Simulation summary

## MgZrTe2 (P63/mmc), at 2 GPa
r²SCAN results
volume: 24.6 Å³/atom

## C2H8CdI2N4S2 (P21/c)
HSE06+D3 results
volume: 16.0 Å³/atom
lab value: volume 15.94 Å³/atom (293 K, diffraction)

## CdLi₂STe (P3m1)
GGA-PBEsol results
volume: 21.7 Å³/atom

## Ti2ZrSiGe5 (C2)
r²SCAN results
volume: 16.3 Å³/atom

## rhombohedral bismuth, +1% biaxial strain in the (10-10) plane
r²SCAN results
volume: 37.1 Å³/atom
lab value: unstrained Bi (R-3m): volume 35.39 Å³/atom (diffraction)

## AlTiO₃ (Pnma), +4.5% biaxial strain in the (001) plane
PET-OMat-S (machine-learned potential) results
volume: 9.9 Å³/atom

## W2Mo2NbCrC6 (Cm)
HISS results
volume: 10.0 Å³/atom

## Mg4Pd2GaAl (P-62m)
GGA-PBEsol results
volume: 17.7 Å³/atom

## AuCuCs₂I₆ (I4/mmm)
vdW-DF-C09 results
volume: 37.3 Å³/atom

## V6C3O (R3)
r²SCAN results
volume: 10.1 Å³/atom

## TaLaPb₂O₆ (R3̄)
HSE results
volume: 15.6 Å³/atom

## GaAl₃Ru₄V₄Nb₄ (P4̄3m)
GGA-PBEsol results
volume: 14.7 Å³/atom

## InSb3S2Te4 (Pm), -2% biaxial strain in the (001) plane
r²SCAN+D3(BJ) results
volume: 29.3 Å³/atom

## CoIrRu₄Si₂ (P4̄m2)
r²SCAN results
volume: 13.3 Å³/atom

## W₇O₆F₃₀ (R3̄)
rVV10 results
volume: 14.0 Å³/atom

## Au₅Ta (P4/mmm)
SevenNet-l3i5 (machine-learned potential) results
volume: 17.9 Å³/atom

## magnesium orthosilicate (P3̄m1), -2.25% uniaxial strain along [1-100]
PET-OMAD-S (machine-learned potential) results
volume: 10.4 Å³/atom
lab value: unstrained Mg2SiO4 (Pnma): volume 10.37 Å³/atom (diffraction)

## In₃Sc₄N₇ (I4/mmm), -0.5% biaxial strain in the (001) plane
r²SCAN results
volume: 11.9 Å³/atom

## Zr₃TiC₂In₂ (P3m1)
PET-MAD-S 1.6 (machine-learned potential) results
volume: 17.6 Å³/atom

## CuAu₃ (Pmmn)
WC results
volume: 16.1 Å³/atom
lab value: CuAu3 (Pm-3m): volume 15.76 Å³/atom (diffraction)

## Cr₃MoNbC₂ (Cm), -1% uniaxial strain along [001]
HSE results
volume: 10.5 Å³/atom

## ordered Al₀.₅Ga₀.₅ (R3̄m), -1.5% biaxial strain in the (0001) plane
HSE results
remark: doubtful: the k-mesh, or the interpolation on it, may be too coarse
volume: 16.8 Å³/atom

## AgCu₂Pd (P4/mmm)
r²SCAN results
volume: 13.8 Å³/atom

## BeCu2ZrS4 (P1)
HSE results
volume: 17.7 Å³/atom

## YAlO3 (Pnma), +0.5% biaxial strain in the (001) plane
HSE results
volume: 10.2 Å³/atom
lab value: unstrained YAlO3 (P63/mmc): volume 12.34 Å³/atom (diffraction)

## Ag2Al (Pnma)
GGA-PBEsol results
volume: 16.1 Å³/atom

## Zr₆HfN₇ (R3̄m), at 3 GPa
GGA-PBEsol results
volume: 11.6 Å³/atom

## C₁₄H₁₈Br₂At₂N₂ (P1̄)
GGA-PBEsol results
remark: doubtful: the cell isn't fully relaxed
volume: 13.3 Å³/atom

## GaZnTiZr (I4̄m2), -2.4% biaxial strain in the (001) plane
GGA-PBEsol results
volume: 16.2 Å³/atom

## PtSnS₄ (P4̄m2), +2% uniaxial strain along [001]
GGA-PBEsol results
volume: 21.9 Å³/atom

## barium disilicide (P6/mmm)
rev-vdW-DF2 results
volume: 25.2 Å³/atom
lab value: volume 26.87 Å³/atom (diffraction)

## PtCo₄Ti₃ (R3̄m)
HSE results
volume: 12.5 Å³/atom